Ga2MgSe2Te2 [C2] / GGA-PBEsol / density 4.852 g/cm³ / mean distance to the nearest neighbour 2.511 Å / lattice constant a 8.280 Å / lattice constant b 11.11 Å / lattice constant c 5.871 Å / β of the conventional cell 133.0 °
BrInO4P2 [P4/mmm] / r²SCAN / density 5.086 g/cm³ / mean distance to the nearest neighbour 2.139 Å / lattice constant a 3.504 Å / lattice constant c 8.526 Å / mean distance from the P site to its 4 nearest neighbours 1.946 Å
CSi11 [Pmm2] / r²SCAN / density 2.437 g/cm³ / mean distance to the nearest neighbour 2.203 Å / lattice constant a 3.711 Å / lattice constant b 11.24 Å / lattice constant c 5.245 Å / mean distance from the C site to its 4 nearest neighbours 2.031 Å
Cu3Au-type GeMn3, +1% biaxial strain in the (001) plane / r²SCAN / density 7.202 g/cm³ / mean distance to the nearest neighbour 2.677 Å / shortest distance from Ge to its first shell of neighbours 2.677 Å / longest distance from Ge to its first shell of neighbours 2.702 Å / strain normal to the (001) plane -0.850 %
SrSc2In3 intermetallic [P4/mmm] / r²SCAN / density 5.643 g/cm³ / mean distance to the nearest neighbour 3.157 Å / lattice constant a 3.686 Å / lattice constant c 11.31 Å / mean distance from the Sr site to its 14 nearest neighbours 3.609 Å
Cs2SiAs2 [Ibam] / r²SCAN / density 4.076 g/cm³ / mean distance to the nearest neighbour 2.876 Å / lattice constant a 7.671 Å / lattice constant b 14.61 Å / lattice constant c 6.451 Å / mean distance from As to its 2 nearest neighbours 2.392 Å [measured: a = 7.571, b = 14.425, c = 6.42 Å (on the paper's own axes)]
Y6Al5InO18 [Cm] / r²SCAN / density 4.931 g/cm³ / mean distance to the nearest neighbour 1.954 Å / lattice constant a 5.983 Å / lattice constant b 10.37 Å / lattice constant c 11.63 Å / β of the conventional cell 90.34 °
RbCdP (rubidium cadmium phosphide) [P6_3/mmc] / HSE06 / density 4.161 g/cm³ / mean distance to the nearest neighbour 2.940 Å / lattice constant a 4.423 Å / lattice constant c 10.78 Å / mean distance from the Rb site to its 12 nearest neighbours 3.713 Å